DFT results

r²SCAN predicts that a neutral vacant Fe site (Va_{Fe}) in V-Mn-Fe-Co compound VMnFeCo (No. 216) (32-atom simulation cell) (remark: doubtful) has an average DOS within approximately ±0.4 eV of the Fermi level of 0.477 states/eV per atom, a spin polarisation of the electronic states near the Fermi level of -6.26 %, a M_tot per cell of 34.54 μB and a highest spin moment of any atom of 3.127 μB.
GGA-PBEsol gives a P atom occupying a N lattice site (PN) (site 5 of 8) in YSc₄In₃N₈ (yttrium scandium indium nitride) (No. 6) (substituted fraction x = 1/16) a substitution energy of 2.33 eV.
PET-MAD-S 1.6 (machine-learned potential) gives the V-Pt-Pd compound VPt₄Pd₂ (No. 12) an E_f of -0.26 eV/atom.
BEEF-vdW predicts that an Y atom occupying a Hf lattice site (YHf) in half-Heusler HfIrSb (No. 216) (substituted fraction x = 1/16) (remark: doubtful: it includes the strain energy of another functional's geometry) has a substitution energy of 0.12 eV.
HSE gives LiAgHgBr₄ (lithium silver mercury bromide) (No. 82) a volume of 32.0 Å3/atom.
HSE gives the (110) surface of YAg2Al (Fm-3m) (7.1 Å film) a workfunction of 3.72 eV.
AM05 predicts that the (1 0 0) surface plane of Pt-Al compound PtAl₃ (No. 62) (3.4 Å slab) (remark: doubtful: it includes the strain energy of another functional's geometry) has a γ_surf of 1.42 J m-2.
GGA-PBEsol predicts that tetragonal barium iron arsenide(1 0 1) surface (No. 139) (7.5 Å slab) has a workfunction of 3.18 eV. Measurements on BaFe2As2 (122-type iron arsenide, I4/mmm) find a work function of 1.8 eV ((001) face, photoemission spectroscopy).
HSE predicts that a Sn atom occupying a Sb lattice site (SnSb) in Br₃SbSr₃ (No. 221) (substituted fraction x = 1/4) has a theoretical largest spacing between adjacent energy levels near the Fermi level of 1.032 eV, a M_tot per cell of 1 μB and a highest spin moment of any atom of 0.273 μB.
HSE12s predicts that a Ga atom occupying a Nb lattice site (GaNb) in Cu₃Nb₂O₈ (copper niobium oxide) (No. 2) (substituted fraction x = 1/4) (remark: not the ground state) has a theoretical largest spacing between adjacent energy levels near the Fermi level of 2.691 eV, a theoretical energy gap between occupied and unoccupied states of 2.691 eV, a M_tot per cell of 4 μB and a highest spin moment of any atom of 0.829 μB. Measurements on Cu3Nb2O8 (P-1) find a band gap of 2.5 eV (film, 145 nm, 295 K, UV-vis absorption edge).
PET-OMAD-S (machine-learned potential) predicts that BrCsHgI₂ (No. 11) has a volume of 44.1 Å3/atom.
MS-B86bl predicts that NaLiZnTe2 (P3m1) has a hole eff. mass (directional harmonic avg.) of 0.403 m_0.
r²SCAN predicts that Mg3ZnN (Pm-3m) has an average DOS within approximately ±0.4 eV of the Fermi level of 0.287 states/eV per atom.
TPSS predicts that a 2D sheet of discandium trisulfide (Sc₂S₃) has an electron affinity χ of 4.98 eV.
HSE gives a neutral Ca-on-Mg antisite in Ca4Mg3H14 (P-62m) (63-atom cell, from the pure elements) (remark: doubtful: it includes the strain energy of another functional's geometry) a ΔEf of -0.16 eV.
r²SCAN predicts that the Ta-V-Cr-Fe compound Ta₈VCr₃Fe₄ (No. 123) (remark: doubtful: the cells may be in different spin or electronic states, so their differences needn't come from the stated change) has a formation energy referenced to the Pm3̄m phases of Ta₂CrFe and Ta₂VFe of -1.783 meV per atom.
SOGGA gives the Sr-Ni-In compound SrNiIn (No. 62) an average DOS within approximately ±0.4 eV of the Fermi level of 0.671 states/eV per atom.
HSE predicts that neutral antisite Cd on the Mg sublattice (CdMg) in MgCdO₂ (magnesium cadmium oxide) (No. 59) (32-atom simulation cell) has a theoretical largest spacing between adjacent energy levels near the Fermi level of 1.923 eV and a theoretical energy gap between occupied and unoccupied states of 1.923 eV.
TM gives the (1 0 0) surface plane of Y-Au-Al compound YAu₂Al₂ (No. 139) (4.1 Å slab) (remark: doubtful: it includes the strain energy of another functional's geometry) a γ_surf of 1.58 J m-2.
GGA-PBEsol gives a neutral Ir-on-Si antisite in IrPdSi (F-43m) (48-atom cell, from the pure elements) a ΔEf of 4.62 eV.
r²SCAN predicts that WNiSi (tungsten nickel silicide) (No. 62) has a lattice parameter a of 6.027 Å, a b of 3.588 Å, a length of lattice vector c of 6.955 Å, a density of 11.95 g/cc, an avg. NN distance rNN of 2.361 Å and a minimum interatomic distance of 2.259 Å.
r²SCAN gives Ba₂Mg₆Si₃ (barium magnesium silicide) (No. 189) an E_f of -0.27 eV/atom.
r²SCAN predicts that a Sc atom occupying a Zr lattice site (ScZr) in Zr-Cu-Sn compound ZrCu₂Sn (No. 194) (substituted fraction x = 1/8) has an average DOS within approximately ±0.4 eV of the Fermi level of 0.186 states/eV per atom.
HSE predicts that Na₂CdSnBr₆ (sodium cadmium tin bromide) (No. 146) has a theoretical largest spacing between adjacent energy levels near the Fermi level of 2.994 eV and a theoretical energy gap between occupied and unoccupied states of 2.994 eV.
HISS predicts that the Sc-Ga-Al compound ScGaAl (No. 187) has an average DOS within approximately ±0.4 eV of the Fermi level of 0.279 states/eV per atom.
GGA-PBEsol predicts that delafossite CuLaO₂ (No. 166) has a lattice parameter a of 3.824 Å and a length of lattice vector c of 16.78 Å. In experiments on it, a = 3.83, c = 17.1 Å (diffraction).
EAM (force field) predicts that the (112̄0) surface plane of Ag-Al compound AgAl₇ (No. 166) (5.7 Å slab) has a γ_surf of 1.05 J m-2.
HSE gives CrTiZrN₃ (chromium titanium zirconium nitride) (No. 107) a magnetization M of 0.42 μB/atom.
GGA-PBEsol predicts that an Al atom occupying a Ni lattice site (AlNi) (next to 4 Co, 4 Ir and 4 Ni) in Mo-Ir-Co-Ni compound MoIrCo₃Ni₃ (No. 115) (substituted fraction x = 1/12) (remark: doubtful) has a M_tot per cell of 13.52 μB.
r²SCAN predicts that Rh substituting for W in D019 WIr3 (P63/mmc) (1 in 6) has a lattice parameter a of 5.506 Å, a length of lattice vector c of 4.390 Å, a mean dopant–neighbour distance over the 12 closest atoms of 2.746 Å and a ΔV_atom/V_atom of -0.248 %.
GGA-PBEsol predicts that the Au-Cu-Sn compound AuCu₇Sn₈ (No. 164) has an average DOS within approximately ±0.4 eV of the Fermi level of 0.331 states/eV per atom.
GGA-PBEsol gives AsBa₄P₃Pt₈ (No. 21) an average DOS within approximately ±0.4 eV of the Fermi level of 0.388 states/eV per atom and a formation energy referenced to the I41/amd phases of BaPt₂P and BaPt₂As of -4.417 meV per atom.